DFT results

Compound; Space group; System; Functional; Remark; Result; measured
BaYAgS₂Te; Cmcm, No. 63; -; r²SCAN+D3(BJ)-ATM; doubtful; mh* (harmonic average over directions) 0.483 m_e; -
FrOsF6; R-3; -; r2SCAN; doubtful; effective mass of electrons 6.54 m_e; -
MgScIrRh; F4̄3m, No. 216; -; r2SCAN; -; "min. optical phonon freq. at Γ (imag. as negative) 149.6 cm-1; e-ph coupling constant 0.148; mean free path of electrons at room temperature 24.80 nm"; -
In₂Ga₅N₄As₃; Cm, No. 8; -; r2SCAN; -; average nearest-neighbor distance at the 4-coordinate N site 2.071 Å; -
BaZrP₂; R3̄m, No. 166; -; vdW-DF-C09; -; volume per atom 24.1 A^3/atom; -
Cd₆SeSTe₄; C2, No. 5; lattice parameters set to Hg₆SeSTe₄ values; HSE06; -; "mean NN distance 2.799 Å; average first-shell bond length around the Cd site 2.860 Å"; -
Nb2Mo2Se5Te3; P3m1; -; rVV10; -; "electronic DOS in a window of about ±0.4 eV centered on the Fermi energy 0.440 states/eV per atom; spin polarization near the Fermi level -4.49 %; largest local magnetic moment (spin contribution) 0.355 μB"; -
HfZrN₂; P3̄m1, No. 164; -; SevenNet-0 (machine-learned potential); without LO-TO splitting; ω_max(Γ) 622 cm-1; -
NiFe₅; P2/m, No. 10; -; HISS; -; net magnetic moment μ 2.69 μB per atom; -
AgSr₂LaSe₄; P2/m, No. 10; -; HISS; without LO-TO splitting; ω_max(Γ) 178 cm-1; -
MgCdS₂; I4̄2d, No. 122; -; r2SCAN; -; "Hill shear modulus 19.21 GPa; E_VRH 52.11 GPa; second-order elastic constant C11 74.27 GPa; second-order elastic constant C12 53.58 GPa; second-order elastic constant C13 53.57 GPa"; -
CaAgIn2; Cmcm; -; r²SCAN+SOC; -; electronic DOS in a window of about ±0.4 eV centered on the Fermi energy 0.311 states/eV per atom; -
cubic KTaO₃; -; -; BLYP; -; "mean clamped-ion dielectric constant 5.382; zero-frequency electronic refractive index (directional average) 2.320; signed birefringence (nε − nω) 0.000"; electronic permittivity = 4.592, refractive index = 2.2256 (single crystal, at 633 nm, refractive index at 1539 nm)
La₄Se₃S; Pm3̄m, No. 221; -; r²SCAN-L; -; computed band-gap energy 0.00 eV; -
V₂Ir₃In; P4/mmm, No. 123; -; MACE-MPA-0 (machine-learned potential); -; heat of formation -0.36 eV per atom; -
Lu₂Rh₂Sb; Immm, No. 71; -; HSE06; -; computed band-gap energy 0.00 eV; -